Simulation summary

Formula; Space group; Case; Functional; Remark; Result; lab value
Ca₂Mg₂GeSi; P4mm; at 600 K; DFT (r2SCAN); -; "κ_L along a in a single 100 nm grain 2.1 W/m-K; b-axis lattice thermal conductivity of a single 100 nm grain 2.1 W/m-K; κ_L ∥ c (within one 100 nm grain) 1.5 W/m-K"; -
Mg₂SnGeP₄; I-4; -; DFT (r2SCAN); -; "average static dielectric constant 10.7; mean polar optical phonon energy 46 meV; mean phonon frequency 30 meV"; -
orthorhombic YF3; Pnma; -; DFT (r2SCAN); -; "centre wavenumber of the strongest Raman band 195 cm⁻¹; percentage contribution of the strongest mode to the total integrated Raman intensity 15; absolute Raman scattering efficiency of the strongest line 8.6 ×10⁻⁹ per cm per sr; sum of the scattering efficiencies of all Raman lines 57 ×10⁻⁹ per cm per sr; mean optical dielectric constant 2.57"; electronic permittivity = 2.289 (along a, 295 K, polarized infrared reflectance)
Nb₂CTeS; P3m1; -; DFT (r2SCAN); -; "a-axis resistivity at 300 K 96 μΩ·cm; electrical resistivity along the c axis at 300 K 1700 μΩ·cm"; -
CaLaCu₄; Immm; -; DFT (r2SCAN); -; "TCR at 300 K 0.35 % per K; specific electrical resistance at 77 K 5.4 μΩ·cm; 8 nm wire resistivity at 300 K along the best of three axes 31 μΩ·cm; current-weighted MFP at 300 K 5.7 nm; Drude relaxation time at 300 K 9.4 fs; carrier thermal conductivity at 300 K according to the Wiedemann–Franz law 28 W/m-K"; -
pyrochlore Hg₂Ni₂OF₆; -; at 300 K; r2SCAN+U; -; "50% thermal conductivity accumulation frequency 40 cm⁻¹; 90% thermal conductivity accumulation frequency 255 cm⁻¹"; -
CuMnCrS4; Imma; at 300 K; DFT (r2SCAN); -; "50% thermal conductivity accumulation frequency 50 cm⁻¹; 90% thermal conductivity accumulation frequency 116 cm⁻¹"; -
Rb₂LiCoH₆; P-3m1; -; DFT (r2SCAN); -; "rms atomic displacement of rubidium per Cartesian direction at 0 K 0.055 Å; rms atomic displacement of lithium per Cartesian direction at 0 K 0.088 Å; rms atomic displacement of cobalt per Cartesian direction at 0 K 0.048 Å; rms atomic displacement of hydrogen per Cartesian direction at 0 K 0.141 Å"; -
CaAs₃; P-1; holes; r2SCAN + SOC; The undoped crystal's own electrons and holes change the coefficient by 10 μV/K or more up to 10¹⁹ per cm³ at 300 K, up to 10²⁰ at 600 K and up to 10²⁰ at 900 K, and the second set's often at heavier doping and lower temperature too. Those values, of which some even have their sign reversed, hang on the overlap, and on giving electrons and holes the same relaxation time. r2SCAN can close a real gap; (PF/τ)_max (300 K, abs(S) ≥ 100 μV/K) 7.5 ×10¹⁰ W/(m K² s); -
SrZn(SO₄)₂; R-3; at 300 K; DFT (r2SCAN); -; "median heat-carrier MFP 6.6 nm; median v_g (heat carriers) 2.5 km s⁻¹; median relaxation time of heat-carrying phonons 2.3 ps"; -
Ba₃Sc(CO₃)F₇; Cmcm; -; DFT (r2SCAN); -; "ν of the strongest IR band 1573 cm⁻¹; integrated intensity of the strongest infrared absorption band 1173 km/mol; sum of infrared (IR) band intensities 5622 km/mol; maximum polar-mode LO frequency ω_LO 1605 cm⁻¹"; -
CuZrF6; P-1; at 300 K; DFT (r2SCAN); -; "median heat-carrier MFP 6.0 nm; median v_g (heat carriers) 2.3 km s⁻¹; median relaxation time of heat-carrying phonons 2.3 ps"; -
CaBi₄O₉; P2/c; -; DFT (r2SCAN); -; "phonon cutoff frequency 631 cm⁻¹; highest LO phonon frequency at Γ 631 cm⁻¹; first moment of the normalized phonon density of states 287 cm⁻¹; equivalent Debye temperature for the first phonon frequency moment 551 K; largest gap in the phonon spectrum 0 cm⁻¹; ZPE 53.4 meV per atom"; -
CaAg₂SnSe₄; I222; -; r2SCAN and r2SCAN+rVV10; -; "electronic dielectric constant 7.57; lattice contribution to the permittivity ε_latt 7.65; refractive index n 2.75; Δn 0.391; R (below E_g) 0.218; high-frequency polarizability α_∞ 34.0 Å³ per formula unit"; -
CaGa₂O₄ (monocalcium gallate); Ama2; holes; HSE06 + SOC; -; "highest power factor normalised by the relaxation time at 300 K 5.4 ×10¹⁰ W/(m K² s); highest power factor normalised by the relaxation time at 600 K 12 ×10¹⁰ W/(m K² s); highest power factor normalised by the relaxation time at 900 K 17 ×10¹⁰ W/(m K² s)"; -
BaCaP4O12; P21/c; -; DFT (r2SCAN); -; c_V(298 K) 0.585 J/(g K); -
Mg2Cd2Te3Se; C2; -; r2SCAN+rVV10; -; "magnesium phonon band centre 234 cm⁻¹; cadmium phonon band centre 95 cm⁻¹; tellurium phonon band centre 102 cm⁻¹; selenium phonon band centre 136 cm⁻¹"; -
Y₃GaO₆; Cmc2₁; -; DFT (r2SCAN); -; "average linear TEC at T = 1000 K 9.8 10⁻⁶/K; average linear TEC at T = 1300 K 9.9 10⁻⁶/K"; -
Gd₃CdAlS₇; P6₃; -; DFT (r2SCAN); -; "vibrational contribution to the free energy at 50 K 36 meV per atom; vibrational contribution to the free energy at 100 K 32 meV per atom; vibrational contribution to the free energy at 200 K 14 meV per atom; vibrational contribution to the free energy at 298 K -14 meV per atom; vibrational contribution to the free energy at 600 K -142 meV per atom; vibrational contribution to the free energy at 1000 K -370 meV per atom"; -
La₂BiNiO₆; P2₁/c; -; r2SCAN+U; without LO-TO splitting; ω_max(Γ) 526 cm⁻¹; -
ScOCl (scandium oxide chloride); Pmmn; at 600 K; r2SCAN+rVV10; -; "50% thermal conductivity accumulation frequency 128 cm⁻¹; 90% thermal conductivity accumulation frequency 435 cm⁻¹"; -
B2 ErZn; Pm-3m; -; DFT (r2SCAN); -; "vibrational contribution to the free energy at 50 K 17 meV per atom; vibrational contribution to the free energy at 100 K 10 meV per atom; vibrational contribution to the free energy at 200 K -19 meV per atom; vibrational contribution to the free energy at 298 K -60 meV per atom; vibrational contribution to the free energy at 600 K -230 meV per atom; vibrational contribution to the free energy at 1000 K -516 meV per atom"; -
MgGa₂I₈; C2/m; at 300 K; r2SCAN+rVV10; -; "lattice thermal conductivity κ_L 0.44 W/m-K; monoisotopic lattice thermal conductivity 0.44 W/m-K; polycrystalline lattice thermal conductivity (100 nm grain size) 0.39 W/m-K; lattice contribution to the thermal diffusivity 0.43 mm²/s; ρc_v 1.03 MJ/(m³ K); heat-capacity-weighted anharmonic linewidth (% of frequency) 5.4"; -
Rb3FeF6; Fm-3m; -; r2SCAN+U and HSE06; has imaginary modes; "electronic dielectric constant 2.07; refractive index n 1.44; Δn 0.000; R (below E_g) 0.032; high-frequency polarizability α_∞ 11.8 Å³ per formula unit; maximum polar-mode LO frequency ω_LO 544 cm⁻¹"; -